DFT results

| Compound | Space group | measured | Functional | Remark | Result |
|---|---|---|---|---|---|
| tetragonal Na5LiO2Se | #123 | - | DFT-HSE06 | - | calculated direct gap E_g^dir 2.36 eV |
| monoclinic K2PdBr2F2 | #8 | - | DFT-HSE06 | - | calculated direct gap E_g^dir 2.73 eV |
| orthorhombic ZnGeN2 | Pna21 | band gap 3.2 eV | DFT-HSE06 | - | calculated direct gap E_g^dir 3.25 eV |
| monoclinic Tl2HgBr4 | #4 | - | DFT-HSE06 | - | calculated direct gap E_g^dir 3.11 eV |
| orthorhombic TlBi(IO3)4 | #18 | - | DFT-HSE06 | - | calculated direct gap E_g^dir 3.18 eV; calculated SOC-corrected band gap 2.78 eV |
| rhombohedral LuAlO3 (LuAP) | #161 | - | DFT-HSE06 | - | calculated direct gap E_g^dir 7.01 eV |
| orthorhombic BiOF (bismuth oxyfluoride) | #62 | BiOF (P4/nmm): band gap 3.6 eV (direct) | DFT-HSE06 | - | calculated direct gap E_g^dir 4.63 eV |
| orthorhombic Ge7SiAs8Se8 | #43 | - | DFT-HSE06 | - | calculated direct gap E_g^dir 2.22 eV |
| monoclinic PdRuAs2S2 | #4 | - | DFT-HSE06 | - | calculated direct gap E_g^dir 1.30 eV |
| trigonal Y2CI2 | #164 | - | DFT-HSE06 | - | calculated direct gap E_g^dir 1.61 eV |
| rhombohedral K3AgCl4 | #160 | - | r²SCAN+rVV10 | - | calculated direct gap E_g^dir 3.50 eV |
| Si3OCl4 | P21/m | - | DFT-HSE06 | - | calculated direct gap E_g^dir 2.13 eV |
| c-boron nitride | - | BN (hexagonal (layered), P63/mmc): smallest direct gap 6.42 eV (film, 300 K, photocurrent excitation spectroscopy) | DFT-HSE06 | - | calculated direct gap E_g^dir 10.62 eV |
| TlTaO2I2 | P4/mmm | - | DFT-HSE06 | - | calculated direct gap E_g^dir 2.44 eV |
| CaSiN2 | I-42d | CaSiN2 (orthorhombic, Pbca): optical gap 4.16 eV (approximate value, diffuse reflection spectrum) | DFT-HSE06 | - | calculated direct gap E_g^dir 5.58 eV |
| monoclinic CsRbH2Br4 | #12 | - | DFT-HSE06 | - | calculated direct gap E_g^dir 5.61 eV |
| tetragonal K2PdCl4 (potassium tetrachloropalladate(II)) | #123 | optical gap 1.83 eV (single crystal, 8 K, optical absorption), density 2.67 g/cm³ (flotation) | DFT-HSE06 | - | calculated direct gap E_g^dir 3.24 eV; calculated density 2.55 g/cm³; ΔE vs. competing phases -56 meV atom⁻¹ |
| Ra2BeF6 | Fm-3m | - | DFT-HSE06 | - | calculated direct gap E_g^dir 9.30 eV |
| rhombohedral LaAlH6 | #166 | - | DFT-HSE06 | - | calculated direct gap E_g^dir 4.04 eV |
| hexagonal MgGa2N2 | #194 | - | DFT-HSE06 | - | calculated direct gap E_g^dir 2.80 eV; calculated density 5.49 g/cm³ |
| AgBiCdSe3 | Imm2 | - | DFT-HSE06 | - | calculated direct gap E_g^dir 0.87 eV |
| triclinic La5Sc3O12 | #2 | - | DFT-HSE06 | - | calculated direct gap E_g^dir 5.68 eV |
| Li2GeSiO5 | P1 | - | DFT-HSE06 | - | calculated direct gap E_g^dir 5.83 eV |
| tetragonal LiLaSe2 | #141 | - | DFT-HSE06 | - | calculated direct gap E_g^dir 2.65 eV |
| trigonal BaSrNH | #156 | - | r²SCAN+rVV10 | - | calculated direct gap E_g^dir 2.30 eV |
| hexagonal NaSnSb | #186 | - | DFT-HSE06 | - | calculated direct gap E_g^dir 0.85 eV |
| orthorhombic K2NbO3(OH) | #43 | - | DFT-HSE06 | - | calculated direct gap E_g^dir 4.04 eV |
| monoclinic Hg2Sb4O5Br4 | #15 | - | DFT-HSE06 | - | calculated direct gap E_g^dir 2.97 eV |
| monoclinic Ba2LaTaO6 | #12 | - | DFT-HSE06 | - | calculated direct gap E_g^dir 5.23 eV; calculated density 7.12 g/cm³; ΔE vs. competing phases -14 meV atom⁻¹ |
| orthorhombic LiDyTi2O6 | #31 | - | DFT-HSE06 | 4f levels left out | calculated direct gap E_g^dir 4.63 eV |
| trigonal HfSeS | #156 | - | DFT-HSE06 | - | calculated direct gap E_g^dir 2.48 eV |
| InAlO3 | P63/mmc | - | DFT-HSE06 | - | calculated direct gap E_g^dir 4.39 eV |